DFT results

PBE+U run on sodium magnesium cobalt fluoride Na2MgCoF6 (P4/mmm) finished: cell volume per atom = 12.7 A^3/atom
BLYP run on ScB3P4 (R3m), at 3 GPa finished: cell volume per atom = 14.5 A^3/atom
EAM (force field) run on beta-cobalt aluminide, at the lattice parameters of CoFe finished: Hill shear modulus = 70.94 GPa, Young's modulus (Voigt–Reuss–Hill average) = 195.5 GPa, single-crystal elastic constant C11 = 299.3 GPa, single-crystal elastic constant C12 = 249.9 GPa, single-crystal elastic constant C44 = 138.7 GPa [measured: unstrained CoAl (B2, Pm-3m): Young's modulus = 300 GPa (250 K)]
DFT (PBEsol) run on strontium zirconium ruthenium oxide Sr2ZrRuO6 (I4/m), uniaxially strained by +2.4% along [100] finished: near-Fermi-level density of states (DOS, window half-width ≈ 0.2 eV) = 0.260 states/eV per atom, spin polarization near the Fermi level = -93.69 %, largest local spin magnetic moment μ_spin = 1.060 μ_B, strain energy per atom = 4.184 meV/atom, uniaxial stress (tension positive) = 4.478 GPa
DFT (PBEsol) run on CdMg2ZnS3Se (Cm), -2.4% biaxial strain in the (001) plane finished: calculated min. direct gap = 2.008 eV
r2SCAN+D3(BJ)-ATM run on vanadium tungsten niobium sulfide VW2NbS8 (Pmm2), under biaxial strain of +0.8% in the (010) plane finished: near-Fermi-level density of states (DOS, window half-width ≈ 0.4 eV) = 0.171 states/eV per atom, spin polarization near the Fermi level = -36.24 %, largest local spin magnetic moment μ_spin = 1.056 μ_B
HSE06@PBE run on BaPbN2C2S2Cl2 (Pm) finished: calculated energy band gap = 3.81 eV
DFT-LDA run on Li3As (lithium arsenide) (P6/mmm) finished: lowest optical phonon frequency at Γ (imaginary shown as negative) = 31.29 cm^-1
r2SCAN meta-GGA run on HfZrTi4N6 (C2/m) finished: ΔEf = -1.90 eV/atom
MACE-MPA-0 (machine-learned potential) run on YAlO3 (yttrium orthoaluminate) (R32), +2.4% axial strain along [1-100] at fixed cross-section (remark: without LO-TO splitting) finished: ω_max(Γ) = 656 cm^-1
DFT-LDA run on TiSiO4 (P2), +3% biaxial strain in the (010) plane finished: calculated energy band gap = 3.48 eV
HSE06@PBE run on ZrSSe (P3m1) finished: calculated energy band gap = 1.51 eV [measured: ZrSSe (alloy, P-3m1): band gap = 1.32 eV (optical absorption)]